First-principles data

PBEsol gives CuFeCl4 (Cmmm) a cell length a of 7.921 Å, a length of lattice vector b of 8.814 Å, a lattice parameter c of 3.463 Å, a density ρ of 3.587 g/cm^3 and a mean nearest-neighbour (NN) spacing of 2.355 Å.

PBE predicts that AlPO4 (P63mc) has a cell length a of 5.349 Å, a lattice parameter c of 8.728 Å, a density ρ of 1.873 g/cm^3 and a mean nearest-neighbour (NN) spacing of 1.568 Å. Measurements on AlPO4 (berlinite, P3121) find a density of 2.65 g/cm³.

PBE gives SrPbTi2O6 (Fm-3m) (+0.75% uniaxial strain along [111]) a cell length a of 7.921 Å, a density ρ of 6.503 g/cm^3, a mean nearest-neighbour (NN) spacing of 2.143 Å, a shortest O–neighbor distance in the first coordination shell of 1.980 Å, a longest O bond length in the first coordination shell of 1.980 Å and a mean transverse strain ε_trans of -0.185 %.

PBEsol predicts that TiSi2O6 (C2) (under biaxial strain of -0.8% in the (001) plane) has a cell length a of 9.328 Å, a length of lattice vector b of 4.926 Å, a lattice parameter c of 5.690 Å, a density ρ of 2.542 g/cm^3, a mean nearest-neighbour (NN) spacing of 1.646 Å and a shortest Si–neighbor distance in the first coordination shell of 1.625 Å.

PBE gives beta-YPS (uniaxial strain ε = +0.5% along [001]) a cell length a of 6.911 Å, a length of lattice vector b of 9.045 Å, a lattice parameter c of 4.805 Å, a density ρ of 3.911 g/cm^3, a mean nearest-neighbour (NN) spacing of 1.756 Å and a shortest Si–neighbor distance in the first coordination shell of 1.639 Å. Experimentally, Y2Si2O7 (C2/m) has a = 6.873, b = 8.97, c = 4.718 Å (298 K, on the paper's own axes). Experimentally, unstrained Y2Si2O7 (keiviite, monoclinic, thortveitite group, C2/m) has a density of 4.05 g/cm³.

PBEsol gives Cd3MgSn2O8 (Pm) (under biaxial strain of +1% in the (100) plane) a cell length a of 5.446 Å, a length of lattice vector b of 3.203 Å, a lattice parameter c of 9.956 Å, a density ρ of 6.951 g/cm^3, a mean nearest-neighbour (NN) spacing of 2.116 Å and a shortest Cd–neighbor distance in the first coordination shell of 2.214 Å.

PBEsol predicts that ditantalum pentoxide (Ta2O5) (Pmmn) has a cell length a of 3.845 Å, a length of lattice vector b of 13.02 Å, a lattice parameter c of 3.867 Å, a density ρ of 7.584 g/cm^3, a mean nearest-neighbour (NN) spacing of 1.931 Å and a shortest O–neighbor distance in the first coordination shell of 1.903 Å. Experimentally, Ta2O5 (rhombic) has a density of 8.2 g/cm³.

PBEsol predicts that Sc5AlN6 (P2/m) (uniaxial strain ε = -3% along [001]) has a cell length a of 5.446 Å, a length of lattice vector b of 3.138 Å, a lattice parameter c of 7.409 Å, a density ρ of 4.403 g/cm^3, a mean nearest-neighbour (NN) spacing of 2.171 Å and a shortest N–neighbor distance in the first coordination shell of 2.127 Å.

PBE predicts that Li2BiSbS4 (Pmma) (under an applied pressure of 1 GPa) has a cell length a of 5.556 Å, a length of lattice vector b of 5.354 Å, a lattice parameter c of 11.14 Å, a density ρ of 4.738 g/cm^3, a mean nearest-neighbour (NN) spacing of 2.677 Å and a shortest Bi–neighbor distance in the first coordination shell of 2.677 Å.

PBEsol predicts that SrSc2HfO6 (Imm2) has a cell length a of 5.753 Å, a length of lattice vector b of 7.933 Å, a lattice parameter c of 5.477 Å, a density ρ of 6.006 g/cm^3, a mean nearest-neighbour (NN) spacing of 2.062 Å and a shortest Sc–neighbor distance in the first coordination shell of 1.990 Å.

PBEsol predicts that Ag3CuCo2Sn2 (Amm2) (uniaxial strain ε = -3% along [100]) has a cell length a of 4.368 Å, a length of lattice vector b of 5.958 Å, a lattice parameter c of 9.481 Å, a density ρ of 9.993 g/cm^3, a mean nearest-neighbour (NN) spacing of 2.667 Å and a shortest Co–neighbor distance in the first coordination shell of 2.629 Å.

LDA gives Ta3AlC2 MAX phase (uniaxial strain ε = -3% along [0001]) a cell length a of 3.090 Å, a lattice parameter c of 18.44 Å, a density ρ of 12.93 g/cm^3, a mean nearest-neighbour (NN) spacing of 2.266 Å, a shortest Ta–neighbor distance in the first coordination shell of 2.158 Å and a longest Ta bond length in the first coordination shell of 2.195 Å. Experiment gives unstrained Ta3AlC2 (P63/mmc) a = 3.09, c = 19.16 Å and a density of 12.2 g/cm³ (theoretical density from lattice parameters).

PBEsol gives Pb2BiTaO6 (Amm2) (under biaxial strain of -1.5% in the (100) plane) a cell length a of 8.146 Å, a length of lattice vector b of 6.235 Å, a lattice parameter c of 6.419 Å, a density ρ of 9.170 g/cm^3, a mean nearest-neighbour (NN) spacing of 2.063 Å and a shortest Ta–neighbor distance in the first coordination shell of 1.854 Å.

PBE gives Co3Al9Si (P63/mmc) a cell length a of 7.452 Å and a lattice parameter c of 7.468 Å.

LDA gives Cu3Sn (P63/mmc) (-1% biaxial strain in the (0001) plane) a cell length a of 5.378 Å, a lattice parameter c of 4.228 Å, a density ρ of 9.702 g/cm^3, a mean nearest-neighbour (NN) spacing of 2.566 Å, a shortest Cu–neighbor distance in the first coordination shell of 2.528 Å and a longest Cu bond length in the first coordination shell of 2.850 Å. When unstrained Cu3Sn (orthorhombic Cu3Ti type, Pmmn) is measured, the density is 8.9 g/cm³.

PBE gives SrCaHfTiO6 (F-43m) a cell length a of 8.051 Å, a density ρ of 5.728 g/cm^3 and a mean nearest-neighbour (NN) spacing of 2.148 Å.

LDA gives an atomically thin sheet of HfZrS4 a cell length a of 3.593 Å, a length of lattice vector b of 12.44 Å, a mean nearest-neighbour (NN) spacing of 2.520 Å, a height difference Δz between the highest and lowest atoms of 2.892 Å, a shortest Hf–neighbor distance in the first coordination shell of 2.513 Å and a longest Hf bond length in the first coordination shell of 2.519 Å.

PBE gives TbCo4B4 (P42/nmc) a cell length a of 5.008 Å and a lattice parameter c of 6.985 Å. As measured, it has a = 5.038, c = 7.03 Å (298 K).

PBEsol predicts that InGaN2 (P3m1) (under biaxial strain of +1.2% in the (0001) plane) has a cell length a of 3.394 Å, a lattice parameter c of 10.92 Å, a density ρ of 6.478 g/cm^3, a mean nearest-neighbour (NN) spacing of 2.017 Å, a shortest Ga–neighbor distance in the first coordination shell of 1.928 Å and a longest Ga bond length in the first coordination shell of 2.041 Å.

PBE+U gives ilmenite (TiFeO3) a cell length a of 5.172 Å and a lattice parameter c of 14.10 Å. Experiment gives TiFeO3 (R-3) a = 5.088, c = 14.073 Å (ilmenite, 298 K).

LDA predicts that TaSiC2 (Pm) has a cell length a of 5.661 Å, a length of lattice vector b of 3.182 Å, a lattice parameter c of 13.15 Å, a density ρ of 8.170 g/cm^3, a mean nearest-neighbour (NN) spacing of 1.919 Å and an interaxial angle β in the conventional cell of 91.26 deg.

PBEsol gives Zr2CN (R-3m) (under biaxial strain of -1.5% in the (0001) plane) a cell length a of 3.215 Å, a lattice parameter c of 16.16 Å, a density ρ of 7.183 g/cm^3, a mean nearest-neighbour (NN) spacing of 2.289 Å, a shortest C–neighbor distance in the first coordination shell of 2.286 Å and a longest C bond length in the first coordination shell of 2.286 Å.

PBEsol predicts that lanthanum aluminium oxide (LaAlO3) (I4/mcm) has a cell length a of 5.329 Å, a lattice parameter c of 7.593 Å, a density ρ of 6.588 g/cm^3, a mean nearest-neighbour (NN) spacing of 2.022 Å and a minimum Al–neighbor distance d_min of 1.898 Å. As measured, LaAlO3 (rhombohedral perovskite, R-3c) has a density of 6.51 g/cm³.

PBE gives HfNbN2 (C2/m) a cell length a of 12.24 Å, a length of lattice vector b of 3.066 Å, a lattice parameter c of 5.321 Å, a density ρ of 11.05 g/cm^3, a mean nearest-neighbour (NN) spacing of 2.231 Å and an interaxial angle β in the conventional cell of 115.7 deg.